Calculated properties

Within TASK, a sheet of AgP2VS6 (remark: not the ground state) is found to have a maximum local spin moment of 2.118 μ_B.

Within r2SCAN meta-GGA, N substituting for O (next to 6 Sr) in Sr3CaO4 [Pm-3m] (1 in 16) (remark: doubtful) is found to have a maximum local spin moment of 0.808 μ_B.

A neutral Cs monovacancy (V_{Cs}) in cesium copper sulfide (CsCuS) [No. 63] (36-atom cell) was studied in r2SCAN meta-GGA, where its maximum local spin moment equals 0.077 μ_B.

Within DFT-LDA, magnesium indium chromium sulfide (Mg2InCr3S8) [No. 166] (remark: not the ground state) is found to have a maximum local spin moment of 3.246 μ_B.

Within AM05+U, K2UF6 [P-62m] is found to have a maximum local spin moment of 2.011 μ_B.

The (010) face of manganese zinc fluoride (MnZnF4) [No. 14] (7.2 Å film) was studied in r2SCAN meta-GGA (remark: not the ground state), where its maximum local spin moment equals 4.622 μ_B.

A sheet of Sn2NiF6 [P-3] (2 layers) was studied in r2SCAN+rVV10, where its maximum local spin moment equals 1.748 μ_B.

NaCuF3 [Pnma] was studied in HSE06 hybrid DFT, where its maximum local spin moment equals 0.837 μ_B.

EuFeO3 [Pnma] was studied in HSE06 hybrid DFT (remark: not the ground state), where its maximum local spin moment equals 6.084 μ_B.

Within HISS, Ba2MgRuO6 [Fm-3m] (remark: not the ground state) is found to have a maximum local spin moment of 1.466 μ_B.

Within HISS, the (11-20) face of magnesium tin cobalt fluoride (MgSnCoF6) [No. 149] (10.6 Å film) is found to have a maximum local spin moment of 2.735 μ_B.

A neutral native Ta interstitial (Ta_{i}) in TaRbP2O8 [No. 12] (36-atom cell) was studied in r2SCAN meta-GGA (remark: doubtful), where its maximum local spin moment equals 0.453 μ_B.

potassium thallium iron oxide (K2TlFeO4) [No. 82] was studied in r2SCAN meta-GGA (remark: not the ground state), where its maximum local spin moment equals 3.946 μ_B.

Within DFT (PBEsol), the (110) surface of Co4NiIn5 [P4/mmm] (8.7 Å film) (remark: doubtful) is found to have a maximum local spin moment of 0.743 μ_B.

Within PBEsol+SOC, magnesium vanadium oxide (MgVO3) [No. 63] is found to have a maximum local spin moment of 0.987 μ_B and a magnitude of the largest atomic orbital magnetic moment of 0.013 μ_B.

The (001) face of hafnium vanadium oxide (HfVO4) [No. 14] (4.9 Å film) was studied in vdW-DF, where its maximum local spin moment equals 0.926 μ_B.

Within r2SCAN meta-GGA, a neutral Zn monovacancy (V_{Zn}) (site 3 of 7) in ordered Cd0.125Zn0.875O [No. 156] (48-atom cell) is found to have a maximum local spin moment of 0.392 μ_B.

Within DFT (PBEsol), Bi substituting for Mn in Ca2MnO3 [P-3m1] (1 in 4) is found to have a maximum local spin moment of 4.256 μ_B.

The (001) surface of CoTeO3 [Pnma] (10.5 Å film) was studied in HSE06 hybrid DFT (remark: not the ground state; doubtful: the result may have an error that comes from the set-up or the analysis), where its maximum local spin moment equals 2.649 μ_B.

Within HSE06+D3(BJ), a freestanding sheet of vanadium tin selenide (V2Sn3Se10) [No. 12] (1 layer) is found to have a maximum local spin moment of 1.446 μ_B.

Ta3CrSe8 [P-6m2] was studied in HSE06 hybrid DFT (remark: not the ground state), where its maximum local spin moment equals 3.096 μ_B.

Within DFT (PBEsol), the (010) surface of CoCu7 [P21/m] (5.0 Å film) (remark: doubtful: the result may have an error that comes from the set-up or the analysis) is found to have a maximum local spin moment of 1.721 μ_B.

A (010) film of TiTaO4 (about 11 Å thick (on the ordered crystal's own axes), with S for the outermost O) was studied in HSE06 hybrid DFT, where its maximum local spin moment equals 0.727 μ_B.

chromium gallium carbide (Cr2GaC) [No. 166] was studied in DFT (PBEsol) (remark: doubtful: differences from other cells or methods may come from unequal k-meshes, smearings or other settings), where its maximum local spin moment equals 0.650 μ_B.

Within r2SCAN+rVV10, potassium iron titanium oxide (KFeTi2O6) [No. 15] (remark: not the ground state) is found to have a maximum local spin moment of 3.800 μ_B.

The (001) face of yttrium chromium oxide (YCrO3) [No. 62] (7.8 Å film) was studied in DFT (PBEsol) (remark: not the ground state), where its maximum local spin moment equals 2.234 μ_B.

Within PBEsol+SOC, Ca2MnSnSe4 [P2/m] is found to have a maximum local spin moment of 4.359 μ_B and a magnitude of the largest atomic orbital magnetic moment of 0.013 μ_B.

Within mBEEF, barium manganese sulfide (Ba2MnS3) [No. 62] (remark: not the ground state) is found to have a maximum local spin moment of 4.377 μ_B. Measurements on it find an ordered moment of 3.38 μB (orthorhombic Pnma, single crystal, for Mn, 4 K, single-crystal neutron diffraction).

Within PBEsol+SOC, the (010) surface of TlFeBr3 [Pnma] (3.8 Å film) is found to have a maximum local spin moment of 3.330 μ_B and a magnitude of the largest atomic orbital magnetic moment of 0.110 μ_B.

MoRbPO5Cl [No. 129] was studied in r2SCAN meta-GGA, where its maximum local spin moment equals 0.889 μ_B. In the lab, it shows an ordered moment of 0.53 μB (for Mo, at 1.5 K, by neutron diffraction, on a powder).

The (10-10) face of palladium nickel fluoride (PdNiF6) [No. 148] (7.1 Å film) was studied in HSE12, where its maximum local spin moment equals 1.772 μ_B.

Within r2SCAN meta-GGA, a Mo-for-Nb substitution (Mo_{Nb}) in cubic perovskite NbBaO3 (1 in 8) (remark: doubtful: differences from other cells or methods may come from unequal k-meshes, smearings or other settings) is found to have a maximum local spin moment of 1.419 μ_B.